Calculated properties

DD-RSH-CAM with spin-orbit coupling gives Cd$_4$Te$_3$Se (space group Pmm2, No. 25) a calculated E$_{gap}$ of 1.55 eV.
r2SCAN gives neutral Vac$_{Fe}$ in Fe$_3$Ir$_4$ (space group I4/mmm, No. 139) a net moment change per monovacancy (ΔM$_{vac}$) of -3.26 Bohr magnetons.
r2SCAN+U+rVV10 gives the LiNi$_3$O$_4$(20$\bar{1}$) surface (space group C2/m, No. 12) a surface energy of 1.18 J/m².
r2SCAN gives potassium calcium bromide (KCaBr$_3$) (space group Cmcm, No. 63) a net spin moment of 0.00 Bohr magnetons per atom.
LDA gives the LaPd$_3$Pt$_2$(201) surface (space group Cmmm, No. 65) a surface energy of 1.80 J/m².
r2SCAN+rVV10 gives La5PdSe4 (space group I4/mmm) a crystal density of 6.61 g/cm^3, an energy above the convex hull of competing phases of 38 meV per atom, an atomization energy per atom of 5.59 eV atom⁻¹ and a DOS(E$_F$) of 0.69 per eV per atom.
r2SCAN predicts that YNiSi (space group Pnma, No. 62) has a crystal density of 5.73 g/cm^3, an energy above the convex hull of competing phases of 10 meV per atom, an atomization energy per atom of 5.31 eV atom⁻¹ and a DOS(E$_F$) of 0.55 per eV per atom.
HSE06 gives Tl$_9$HoTe$_6$ (space group I4/m, No. 87) (remark: 4f levels left out) a calculated E$_{gap}$ of 0.76 eV.
r2SCAN predicts that the Ti$_6$TaRe$_2$(001) surface (space group I4/mmm, No. 139) has a surface energy of 1.61 J/m².
In the lab, Ta (Im-3m) shows a mean surface energy of 2.5 J/m² (solid-vapor, at the melting point). r2SCAN gives the (111) surface of Ta (space group Im-3m) a surface energy of 2.97 J/m².
r2SCAN predicts that L21 Rh$_2$MnSn has a formation energy of the most stable exchange antisite pair of 1.26 eV.
r2SCAN gives Fe$_3$Rh$_3$Sn$_2$ (space group Pmmm, No. 47) a crystal density of 9.99 g/cm^3, an energy above the convex hull of competing phases of 138 meV per atom, an atomization energy per atom of 4.79 eV atom⁻¹ and a DOS(E$_F$) of 0.62 per eV per atom.
r2SCAN predicts that Gd2PdAl6Si4 (space group R-3m) has an rms electron velocity at the Fermi level of 6.70 10⁵ m/s, a ħω_p,a of 4.43 eV, a plasma energy along the b direction of 4.43 eV and an ω$_p$ (E ∥ c) of 1.77 eV.
r2SCAN gives the V$_6$CoIr(210) surface (space group Pm$\bar{3}$, No. 200) a surface energy of 3.10 J/m².
r2SCAN gives Be$_{35}$IrO$_{36}$ (space group P3m1, No. 156) a calculated E$_{gap}$ of 2.07 eV.
r2SCAN+rVV10 gives the (0001) surface of ZnAl4As4Se (space group R3m) (remark: may be polar) a surface energy of 1.15 J/m².
r2SCAN gives UZr2N3 (space group Pnma) a surface energy of the most stable facet and termination of 1.42 J/m² and an electron work function for the energetically most favorable surface orientation and termination of 2.32 eV.
In the lab, ZnSb (Pbca) shows a shear modulus of 30.6 GPa (polycrystal, 295 K, from ultrasonic speeds and density) and a Young's modulus of 80.6 GPa (single crystal, 300 K, Hill average of ultrasonic elastic constants). r2SCAN predicts that CdSb-type zinc monoantimonide has a G of 35 GPa and a Young's modulus of elasticity of 87 GPa.
r2SCAN gives the Sc$_4$Ni$_3$Rh(111) surface (space group Pmmm, No. 47) (NSP calculation) an electron work function of 3.46 eV.
r2SCAN predicts that the NiZr$_2$N$_2$(110) surface (space group I4/mmm, No. 139) (NSP calculation) has a surface energy of 1.69 J/m².
r2SCAN predicts that Sc$_2$O (space group P$\bar{3}$m1, No. 164) has a net spin moment of 0.00 Bohr magnetons per atom.
PBEsol predicts that Ti5Te4 (space group I4/m) has a ΔE$_f$ of -0.74 eV atom⁻¹.
rev-vdW-DF2 predicts that ZnRe2O8 (space group P-3m1) has a cell volume per atom of 16.3 Å3/atom.
Experiment gives Cu2CdSiTe4 (I-42m) a density of 5.86 g/cm³ (stannite, 300 K, X-ray). r2SCAN+rVV10 predicts that stannite Cu$_2$CdSiTe$_4$ (space group I$\bar{4}$2m, No. 121) has a crystal density of 5.86 g/cm^3, an energy above the convex hull of competing phases of 8 meV per atom and an atomization energy per atom of 3.26 eV atom⁻¹.